We ran HSE06 on NaYbP2S6 in P-1 and found that its spin moment of Yb is 0.98 μB. When KYbSiS4 in P21 is calculated with B3LYP, the spin moment of Yb is 0.89 μB. When Yb2CdS4 in Fd-3m is calculated with AM05, the spin moment of Yb is 0.41 μB. We ran r2SCAN+D4 on YbP in Fm-3m and found that its spin moment of Yb is 0.63 μB. In experiments on it, the ordered moment is 0.79 μB (for Yb). When KYbW2O8 in C2/c, No. 15 is calculated with BEEF-vdW, the spin moment of Yb is 0.78 μB. We ran rVV10 on NaYbS2 in R-3m, No. 166 and found that its spin moment of Yb is 0.55 μB. We ran HSE06 on Ba2YbTaO6 in Fm-3m, No. 225 and found that its spin moment of Yb is 0.98 μB. When pyrochlore Yb2Ti2O7 is calculated with optB86b-vdW, the spin moment of Yb is 0.77 μB. Experiment gives Yb2Ti2O7 (Fd-3m) an ordered moment of 0.95 μB (for Yb, at 0.06 K, by neutron diffraction, on a powder). When zircon-type YbVO4 is calculated with r2SCAN+D3, the spin moment of Yb is 0.96 μB. When xenotime YbPO4 is calculated with rVV10, the spin moment of Yb is 0.84 μB. We ran revPBE+D3 on BaYb2CuO5 in Pnma and found that its spin moment of Yb is 0.70 μB and its spin moment of Cu is 0.29 μB. When double perovskite Sr2YbNbO6 is calculated with LDA, the spin moment of Yb is 0.81 μB. We ran HSEsol on rock-salt YbAs and found that its spin moment of Yb is 0.95 μB. As measured, it has an ordered moment of 0.85 μB (for Yb). When orthorhombic YbFeO3 is calculated with RPBE, the spin moment of Yb is 0.52 μB and the spin moment of Fe is 3.17 μB. When YbAgGe in P-62m, No. 189 is calculated with r2SCAN+D3, the spin moment of Yb is 0.37 μB. In experiments on it, the ordered moment is 1.62 μB (for Yb, neutron diffraction). We ran revPBE on LiYbW2O8 in P2/c, No. 13 and found that its spin moment of Yb is 0.80 μB.